DFT results

HSEsol gives cubic In4PN3 (P-43m) a calculated band gap of 0.00 eV.
MACE-MPA-0 (machine-learned potential) gives tetragonal La2YAl3O9 (P4/mmm) (remark: without LO-TO splitting) a highest phonon wavenumber at q = 0 (without LO–TO splitting) of 759 1/cm.
rev-vdW-DF2 gives orthorhombic SnTe (Cmcm) (uniaxial strain ε = -1% along [100]) an elastic strain energy of 0.436 meV/atom and a uniaxial tensile stress (negative in compression) of -0.448 GPa.
rev-vdW-DF2 predicts that hexagonal SnReSe4 (P-6m2) (-0.8% (0001) biaxial strain) has an average DOS within approximately ±0.2 eV of the Fermi level of 0.603 states/eV per atom, an elastic strain energy of 1.453 meV/atom and a ⟨σ∥⟩ (tension positive) of -1.208 GPa.
rSCAN gives orthorhombic Pt4Ni2Ge2Si (Amm2) (under biaxial strain of -3% in the (001) plane, other dimensions fixed) an average DOS within approximately ±0.2 eV of the Fermi level of 0.202 states/eV per atom.
PBEsol gives rhombohedral Nb4VC5 (R-3m) (at 4 gigapascals) a calculated band gap of 0.00 eV.
PBE gives orthorhombic CSi3O8 (Fmm2) a conduction-band effective mass of 0.63 m_0.
SCAN gives tetragonal TiVO4 (I-4m2) (relaxed from the Imm2 structure) an average DOS within approximately ±0.2 eV of the Fermi level of 0.504 states/eV per atom, a DOS spin polarization near EF of 99.92 % and a max. atomic spin moment ms of 1.030 μ_B.
Experimentally, HfSiO4 (I41/amd) has a volume of 10.73 Å³/atom (diffraction). MACE-MPA-0+D3(BJ) (machine-learned potential) gives HfSiO4 (F-43m) an average volume per atom of 23.3 Å3/atom.
r2SCAN predicts that rhombohedral Ba3LuCrO6 (R-3c) has a max. atomic spin moment ms of 2.840 μ_B.
Vashishta (force field) gives orthorhombic tridymite (SiO2) (C222_1) (uniaxial strain ε = +3% along [010]) an elastic strain energy of 2.086 meV/atom and a uniaxial tensile stress (negative in compression) of 1.580 GPa.
r2SCAN predicts that zircon-type YAsO4 has a calculated smallest valence-to-conduction band gap at the same k-point of 4.716 eV.
PET-OMat-S (machine-learned potential) gives La4C2N5 (C2/m) a K0 of 135 GPa.
r2SCAN gives Zn3S2Te (I-4m2) an average volume per atom of 22.3 Å3/atom.
optB88-vdW predicts that Sc4In3N7 (C2/m) (-2% uniaxial strain along [010]) has a conduction-band effective mass of 0.91 m_0.
PBE predicts that orthorhombic ScTaO4 (Cmmm) (under biaxial strain of -3.6% in the (001) plane, other dimensions fixed) has an elastic strain energy of 45.35 meV/atom and a ⟨σ∥⟩ (tension positive) of -17.53 GPa.
PBE predicts that a free-standing 2D crystal of TaWS4 (+1.5% in-plane biaxial strain) has an average nearest-neighbor distance of 2.447 Å, a thickness between the outermost atoms of 3.106 Å, a shortest Ta–neighbor distance in the first coordination shell of 2.470 Å and a largest Ta–ligand distance in the first coordination shell of 2.495 Å.
PET-OMat-S (machine-learned potential) gives monoclinic Mg5Hg (P2/m) an average volume per atom of 22.3 Å3/atom.
PBE predicts that GaBP2 (P3m1) (+2% uniaxial strain along [0001]) (remark: without LO-TO splitting) has a highest phonon wavenumber at q = 0 (without LO–TO splitting) of 670 1/cm.
r2SCAN predicts that GeVCSn (Pmm2) (on the lattice of GeSiCSn) has an average DOS within approximately ±0.2 eV of the Fermi level of 0.597 states/eV per atom and an average electron speed at the Fermi level of 4.068 10⁵ m/s.
In the lab, Si0.5Ge0.5 (diamond-type random alloy, Fd-3m) shows a highest zone-centre phonon of 490 cm⁻¹ (film, 300 K, Raman scattering). optB88-vdW gives trigonal ordered Si0.5Ge0.5 (P3m1) (remark: without LO-TO splitting) a highest phonon wavenumber at q = 0 (without LO–TO splitting) of 466 1/cm.
PET-OMat-S (machine-learned potential) gives Sc2GaN3 (C2/m) a formation energy per atom of -1.29 eV atom⁻¹.
PBE predicts that rhombohedral Au4Zn (R-3m) (-1.2% (0001) biaxial strain) has an out-of-plane strain normal to (0001) of 1.357 %.
Measurements on Cs2ZrF6 (P-3m1) find a = 6.41, c = 5.01 Å (diffraction). LDA predicts that trigonal Cs2ZrF6 (P-3m1) has a cell parameter a of 6.204 Å, a c of 4.767 Å, a crystal density of 4.922 g cm⁻³ and an average nearest-neighbor distance of 2.215 Å.
PW91 gives monoclinic LiBO2 a harmonic average of the effective mass of holes over crystal directions of 2.241 m_0.
PBE predicts that rhombohedral ScGaAl2O6 (R3) (+4.5% (0001) biaxial strain) has an out-of-plane strain normal to (0001) of -2.769 %.
LDA gives tetragonal PbO (-0.5% (001) biaxial strain) (remark: without LO-TO splitting) a highest phonon wavenumber at q = 0 (without LO–TO splitting) of 451 1/cm.
PBE gives rhombohedral Pt2Ga3Sn (R3m) a formation energy per atom of -0.54 eV atom⁻¹.
LDA predicts that hexagonal SbVAs2F2 (P-6m2) (-1.5% (0001) biaxial strain) has an average DOS within approximately ±0.2 eV of the Fermi level of 0.346 states/eV per atom.
LDA gives rhombohedral HgSnAsBi (R3m) (at the lattice parameters of HgGeAsBi) an average DOS within approximately ±0.2 eV of the Fermi level of 0.401 states/eV per atom and an average electron speed at the Fermi level of 4.966 10⁵ m/s.
GFN1-xTB (tight binding) gives Pb4SSe3 (P4/mmm) a softest optical mode frequency at q = 0 (negative if unstable) of -92.74 1/cm.
PBE gives HfTiO4 (P-421m) (-0.5% uniaxial strain along [100]) a harmonic average of the effective mass of holes over crystal directions of 2.460 m_0, an elastic strain energy of 0.153 meV/atom and a uniaxial tensile stress (negative in compression) of -0.702 GPa.